Calculations on SrAl2P2 in P63/mmc with PBEsol+D3 yield a cell volume per atom of 22.1 A^3/atom.
With r2SCAN+rVV10, we obtain for MgTe in R-3m (-1% uniaxial strain along [11-20]) a cell volume per atom of 33.0 A^3/atom. In experiments on unstrained MgTe (P63mc), the volume is 33.00 Å³/atom (diffraction).
Calculations on ordered Sn₀.₇₅Ge₀.₂₅O₂ in Pmmm with MS1 yield a cell volume per atom of 11.6 A^3/atom.
Calculations on Cd₂Ca₂KAs₃ in R-3m with mBEEF yield a cell volume per atom of 30.0 A^3/atom.
Calculations on VAu₃Te₄ in P-43m with PET-MAD-S 1.6 (machine-learned potential) yield a cell volume per atom of 30.3 A^3/atom.
Calculations on GeH in P-3m1 with r2SCAN+rVV10 yield a cell volume per atom of 17.0 A^3/atom.
Calculations on TiMgO₃ in Pm-3m with r2SCAN+D3(BJ) yield a cell volume per atom of 10.9 A^3/atom. When TiMgO3 (R-3) is measured, the volume is 10.25 Å³/atom (diffraction).
Calculations on CrTi₄ in I4/m ((001) in-plane biaxial strain of -1.5%) with HSE06 yield a cell volume per atom of 15.7 A^3/atom.
With LDA, we obtain for YHBr₂ in P6₃/mmc ((0001) in-plane biaxial strain of -1.2%) a cell volume per atom of 20.3 A^3/atom.
With r²SCAN, we obtain for Ba2SbO6 in Fm-3m a cell volume per atom of 16.3 A^3/atom.
Calculations on HfO2 in Pca21 (-1% biaxial strain in the (001) plane) with PET-OMAD-S (machine-learned potential) yield a cell volume per atom of 10.8 A^3/atom. Experimentally, unstrained HfO2 (P21/c) has a volume of 11.53 Å³/atom (diffraction).
With GGA-PBEsol, we obtain for OsCs₂O₂F₄ in C2/m (+2.4% uniaxial strain parallel to [001]) a cell volume per atom of 18.8 A^3/atom.
Calculations on Al₃BaSi in I4mm with GGA-PBEsol (remark: doubtful: two programs disagree under PBEsol) yield a cell volume per atom of 21.8 A^3/atom.
With r2SCAN+rVV10, we obtain for MnRhPtAl in F-43m a cell volume per atom of 13.9 A^3/atom.
With GGA-PBEsol, we obtain for Co2HfSi2 in I4/mmm a cell volume per atom of 13.0 A^3/atom.
Calculations on ordered In₀.₂₅Al₀.₇₅P in Amm2 with MACE-MPA-0 (machine-learned potential) yield a cell volume per atom of 22.1 A^3/atom.